DFT-PBE run on wurtzite InP finished: elastic constant C33 = 120.5 GPa, elastic constant C44 = 25.96 GPa
GFN1-xTB (tight binding) run on wurtzite CuCl (P63mc, No. 186) finished: elastic constant C33 = 87.26 GPa, elastic constant C44 = 10.56 GPa, Poisson's ratio (Hill average) = 0.403, longitudinal speed of sound in a polycrystal = 4.388 km/s, transverse speed of sound in a polycrystal = 1.770 km/s, elastic Debye temperature = 216.5 K [experiment: CuCl (F-43m): Debye temperature 179 K; CuCl (zincblende, F-43m): Poisson's ratio 0.396 (Hill average from single-crystal stiffnesses, ultrasonic pulse), longitudinal speed of sound 3.512 km/s (Hill average from single-crystal stiffnesses, ultrasonic pulse), transverse speed of sound 1.456 km/s (Hill average from single-crystal stiffnesses, ultrasonic pulse)]
DFT-PBE run on ordered Al0.5InGa0.5O3 (P-6m2, No. 187) finished: elastic constant C33 = 274.6 GPa, elastic constant C44 = 97.27 GPa, Poisson's ratio (Hill average) = 0.303, longitudinal speed of sound in a polycrystal = 6.828 km/s, transverse speed of sound in a polycrystal = 3.632 km/s, elastic Debye temperature = 533.6 K
DFT-PBE run on wurtzite BSb finished: elastic constant C33 = 254.0 GPa, elastic constant C44 = 71.16 GPa, Poisson's ratio (Hill average) = 0.163, Vickers hardness (empirical estimate) = 12.97 GPa, longitudinal speed of sound in a polycrystal = 5.964 km/s, transverse speed of sound in a polycrystal = 3.784 km/s
DFT-r2SCAN run on LaIrGe (I41md, No. 109) finished: elastic constant C33 = 198.9 GPa, elastic constant C44 = 19.03 GPa, Poisson's ratio (Hill average) = 0.389, longitudinal speed of sound in a polycrystal = 3.929 km/s, transverse speed of sound in a polycrystal = 1.677 km/s, elastic Debye temperature = 199.3 K
DFT-PBE run on KLuS2 (R-3m, No. 166) finished: elastic constant C33 = 79.79 GPa, elastic constant C44 = 26.93 GPa
DFT-PBEsol run on ordered Hg0.5Zn0.5S0.75Se0.25 (P3m1, No. 156) finished: elastic constant C33 = 119.3 GPa, elastic constant C44 = 18.60 GPa, Poisson's ratio (Hill average) = 0.349, longitudinal speed of sound in a polycrystal = 3.811 km/s, transverse speed of sound in a polycrystal = 1.836 km/s, elastic Debye temperature = 216.1 K
PBE+D3(BJ) run on TiSe2 (P-3m1), on the lattice of SnSe2 finished: elastic constant C33 = 7.76 GPa, elastic constant C44 = 7.64 GPa, Poisson's ratio (Hill average) = -0.014 [experiment: unstrained TiSe2 (trigonal, P-3m1): C33 39 GPa (single crystal, inelastic neutron scattering), C44 14.3 GPa (single crystal, inelastic neutron scattering)]
DFT-r2SCAN run on MgZr2N3Br (P4/mmm) finished: elastic constant C33 = 268.3 GPa, elastic constant C44 = 29.79 GPa, Poisson's ratio (Hill average) = 0.294
GFN1-xTB (tight binding) run on TaW2MoS8 (P-6m2, No. 187) finished: elastic constant C33 = 88.80 GPa, elastic constant C44 = 7.89 GPa
optB88-vdW run on ordered Ba0.5Sr0.5F2 (R-3m, No. 166) finished: elastic constant C33 = 117.5 GPa, elastic constant C44 = 32.04 GPa, Poisson's ratio (Hill average) = 0.325, longitudinal speed of sound in a polycrystal = 5.011 km/s, transverse speed of sound in a polycrystal = 2.550 km/s, elastic Debye temperature = 325.5 K
DFT-PBEsol run on YScAlN3 (P3m1, No. 156) finished: elastic constant C33 = 428.9 GPa, elastic constant C44 = 124.9 GPa, Poisson's ratio (Hill average) = 0.248, longitudinal speed of sound in a polycrystal = 8.570 km/s, transverse speed of sound in a polycrystal = 4.959 km/s, elastic Debye temperature = 731.4 K
DFT-PBEsol run on Cs2S (P63/mmc, No. 194) finished: elastic constant C33 = 23.81 GPa, elastic constant C44 = 11.27 GPa
DFT-PBE run on 2H-ZnS finished: elastic constant C33 = 136.4 GPa, elastic constant C44 = 27.65 GPa, Poisson's ratio (Hill average) = 0.298, longitudinal speed of sound in a polycrystal = 5.322 km/s, transverse speed of sound in a polycrystal = 2.855 km/s, elastic Debye temperature = 348.7 K [experiment: C33 138 GPa (single crystal, ultrasonic), C44 28 GPa (single crystal, ultrasonic), Poisson's ratio 0.31 (single crystal); ZnS (F-43m): transverse speed of sound 2.776 km/s (295 K, Voigt-Reuss-Hill average of measured elastic constants); ZnS (phase not stated): longitudinal speed of sound 5.47 km/s; ZnS (zincblende, F-43m): Debye temperature 315 K]
PBE+D3(BJ) run on NbWS3Se (P3m1, No. 156) finished: elastic constant C33 = 71.08 GPa, elastic constant C44 = 13.76 GPa, Poisson's ratio (Hill average) = 0.245
DFT-PBEsol run on Cd2SnSe3 (P-3m1) finished: elastic constant C33 = 96.70 GPa, elastic constant C44 = 39.70 GPa, Poisson's ratio (Hill average) = 0.303, longitudinal speed of sound in a polycrystal = 4.042 km/s, transverse speed of sound in a polycrystal = 2.147 km/s, elastic Debye temperature = 247.4 K